Calculated properties

[DFT-r2SCAN] Gd₂Au₂Sn (space group P4/mbm, tetragonal): shear modulus = 33 GPa, Young's modulus = 88 GPa
[DFT-r2SCAN] Rb2BiO3 (space group C2): formation energy = -1.36 eV/atom
[DFT-r2SCAN] LiVO₂ (space group C2/m, monoclinic): magnetic moment = 0.00 μB/atom
[DFT-HSE06] half-Heusler HfCoSb: computed band gap = 1.48 eV
[DFT-r2SCAN] Li₂PtSn (space group F4̄3m, cubic): magnetic moment = 0.00 μB/atom
[TASK] Na2BrCl3 (space group C2/m): computed excess of the least direct gap over the band gap in TASK = 0.06 eV
[DFT-r2SCAN] CuNbO₃ (space group C2/m, monoclinic), no spin: density = 4.71 g/cm³, cohesive energy = 5.90 eV/atom
[DFT-PBE] RbTeF₇ (space group R3m, rhombohedral): formation energy = -2.13 eV/atom
[r2SCAN+rVV10] Pb3O4 (space group Pbam): density = 9.87 g/cm³, energy above competing phases = 19 meV/atom, cohesive energy = 4.14 eV/atom [experimental value: Pb3O4 (minium, P42/mbc): density = 8.926 g/cm³ (298 K, X-ray density); Pb3O4 (tetragonal, P42/mbc): cohesive energy = 3.3927 eV per atom (0 K)]
[r2SCAN+D4] As₄TeSeS₃ (space group P2₁, monoclinic): magnetic moment = 0.00 μB/atom
[r2SCAN+rVV10] KBe₂(BO₃)Cl₂ (space group R32, rhombohedral): bulk modulus = 57 GPa
[DFT-r2SCAN] Bi₂CuO₄ (copper bismuthate) (space group C2/c, monoclinic): magnetic moment = 0.00 μB/atom
[DFT-r2SCAN] SrB₂C₂ (space group I4/mcm, tetragonal): formation energy = -0.37 eV/atom
[DFT-r2SCAN] Ca₃MnFe₂O₈ (space group Pmn2₁, orthorhombic): formation energy = -2.50 eV/atom
[r2SCAN+rVV10] Rb₂HgO₂ (space group I4/mmm, tetragonal): computed band gap = 2.47 eV
[DFT-r2SCAN] SrCaPb (space group P4/nmm, tetragonal): formation energy = -0.69 eV/atom
[DFT-r2SCAN] FeCo₂Be (space group Fm3̄m, cubic): bulk modulus = 197 GPa
[DFT-r2SCAN] YSbO4 (space group P2/c): density = 6.02 g/cm³, energy above competing phases = 26 meV/atom, cohesive energy = 5.61 eV/atom
[DFT-r2SCAN] ScTiFe3Al (space group P63mc): computed band gap = 0.00 eV
[DFT-r2SCAN] LaRu₃Si₂ (space group Cccm, orthorhombic): computed band gap = 0.00 eV [experimental value: LaRu3Si2 (phase not stated): band gap = 0 eV (a metal, no gap)]
[DFT-HSE06] Cu₂O (copper(I) oxide) (space group I4/mmm, tetragonal): volume = 14.1 Å³/atom [experimental value: Cu2O (Pn-3m): volume = 12.96 Å³/atom (diffraction)]
[DFT-HSE06] Y₄Se₅S (space group Pmc2₁, orthorhombic): computed band gap = 1.20 eV
[DFT-HSE06] CsLi₃Te₂ (space group P4/nmm, tetragonal): computed band gap = 3.06 eV
[DFT-HSE06] ScInF₆ (space group Imma, orthorhombic): computed least direct gap = 8.08 eV
[DFT-r2SCAN] Fe₂VAl (space group I4/mmm, tetragonal), no spin: formation energy = -0.21 eV/atom
[r2SCANh] NaLa3HgO6 (space group R-3c): computed least direct gap = 3.96 eV, computed band gap with spin-orbit coupling = 3.59 eV, density = 7.30 g/cm³, energy above competing phases = 148 meV/atom
[GW (G0W0 from r2SCAN)] Tl₃VSe₄ (space group I4̄3m, cubic), start: r²SCAN: computed band gap = 2.51 eV
[DFT-r2SCAN] Ta3ReS6 (space group P6322): shear modulus = 76 GPa, Young's modulus = 190 GPa
[r2SCAN+U] Co₃Ru₂Br₁₂ (space group P31m, trigonal): formation energy = -0.57 eV/atom
[r2SCAN+rVV10] As₄OS₃·H₂O (space group P1, triclinic): magnetic moment = 0.00 μB/atom
[DFT-r2SCAN] LuTa₃B₈ (space group P6/mmm, hexagonal): formation energy = -0.78 eV/atom
[DFT-r2SCAN] Ir₃Si₂ (space group P3̄m1, trigonal): density = 14.90 g/cm³, cohesive energy = 6.82 eV/atom, states at Fermi level = 0.20 per eV per atom [experimental value: Ir3Si2 (hexagonal, P63/mmc): density = 15.22 g/cm³]